When an atomically thin sheet of PtS4Sn (P2/m) (thickness 1 layer) is calculated with PBE+D3(BJ), the IP is 6.06 eV.
As measured, GeSe (orthorhombic (GeS-type, Pnma)) has an ionisation energy of 5.47 eV (photoemission). When an atomically thin sheet of orthorhombic germanium(II) selenide (thickness 1 layer) is calculated with PBEsol, the IP is 4.56 eV.
We ran LDA on an atomically thin sheet of Ge2SSe3Sn2 (Pm) (2 layers thick) (remark: doubtful) and found that its IP is 3.65 eV.
When the (11-20) surface of PbMgSe2 (R-3m) (8.1 Å film) is calculated with HSE06@PBE, the IP is 5.55 eV.
We ran r2SCAN on CaO6SrTi2 (100) (I-42m) (8.2 Å thick) and found that its IP is 6.37 eV.
When As substituting for Se (site 2 of 2) in a sheet of Al6Te2SSe3 (1 in 9) is calculated with PBEsol (remark: doubtful), the IP is 5.30 eV.
Experiment gives BaS (cubic, Fm-3m) an ionisation energy of 4.9 eV (298 K, photoelectric threshold). When NaCl-type barium monosulfide (110) (8.9 Å thick) is calculated with WC, the IP is 3.86 eV.
When AlN3Sc2 (001) (I4/mmm) (19.6 Å thick) is calculated with r2SCAN, the IP is 3.23 eV.
When the (11-20) surface of In2PSb (R3m) (4.4 Å film) is calculated with PBE, the IP is 5.09 eV.
When GaIn2P2Sb (11-20) (P3m1) (6.4 Å thick) is calculated with HSE06, the IP is 5.40 eV.
We ran PBEsol on the (100) surface of Na3HF2 (C2/m) (15.1 Å film) and found that its IP is 4.46 eV.
We ran PBE on the (11-20) surface of Ga2PSb (R3m) (6.2 Å film) and found that its IP is 4.91 eV.
We ran PBE+D3(BJ) on an atomically thin sheet of Sb2Se2SnTe2 (R3m) (2 layers thick) (remark: doubtful) and found that its IP is 5.00 eV.
When the (010) face of yttrium orthoscandate (YScO3) (P21/m) (5.6 Å thick) is calculated with PBEsol, the IP is 4.52 eV.
We ran HSE06 on an atomically thin sheet of Br4CuGa (P2/m) (3 layers thick) and found that its IP is 6.30 eV.
We ran HSE03 on ordered Cd0.5Mg0.5O (10-10) (R-3m) (5.4 Å thick) and found that its IP is 4.63 eV.
We ran PBE on NO2SrTa (010) (Pmc21) (11.5 Å thick) and found that its IP is 5.55 eV.
We ran PBE on ordered AlP0.5Sb0.5 (11-20) (R3m) (8.3 Å thick) and found that its IP is 5.12 eV.
When a sheet of Ga2TeSe (P3m1) (1 layer) is calculated with PBE+D3(BJ) (remark: doubtful), the IP is 5.41 eV.
We ran revPBE+D3 on a sheet of Ga2SeS (P3m1) (2 layers) (remark: doubtful) and found that its IP is 5.76 eV.
We ran HSE06@PBE on the (0001) face of lutetium sesquioxide (Lu2O3) (P-3m1) (5.6 Å thick) and found that its IP is 7.93 eV.
When an atomically thin sheet of AuCuF2O4 (C2) (2 layers thick) is calculated with HSE06, the IP is 8.08 eV.
When a film with its surfaces parallel to the (11-20) planes of Cd2ClP (approximately 9 Å thick, indexed in the unit cell of the ordered structure) is calculated with PBEsol, the IP is 5.36 eV.
We ran vdW-DF-C09 on AsGaIn2P2 (010) (Imm2) (6.1 Å thick) and found that its IP is 4.82 eV.
We ran PBEsol on beta-NaFeO2-type magnesium silicon nitride (010) (12.9 Å thick) and found that its IP is 5.53 eV.
When the (010) surface of baddeleyite-type NbNO (P21/c) (5.0 Å film) is calculated with r2SCAN, the IP is 3.25 eV.
In experiments on KI (Fm-3m), the ionisation energy is 7.3 eV (photoemission threshold). We ran PBE+SOC on the (110) surface of KI (Pm-3m) (15.4 Å film) and found that its IP is 4.58 eV.
We ran r2SCAN on SSeSn (110) (Imma) (10.6 Å thick) and found that its IP is 6.05 eV.
We ran LDA on an atomically thin sheet of diantimony trisulfide (Sb2S3) (C2/m) (thickness 1 layer) and found that its IP is 6.22 eV.
When a neutral selenium-site vacancy in a sheet of ordered SnS1.5Se0.5 (36-atom host supercell) is calculated with HSE03, the IP is 6.19 eV.
As measured, PbS (Fm-3m) has an ionisation energy of 5 eV (photoemission threshold). When the (001) surface of galena (PbS) (Fm-3m) (18.0 Å film) is calculated with PBE, the IP is 4.49 eV.
When the (010) surface of Sc4AlInN6 (Cmmm) (13.4 Å film) is calculated with PBE, the IP is 3.81 eV.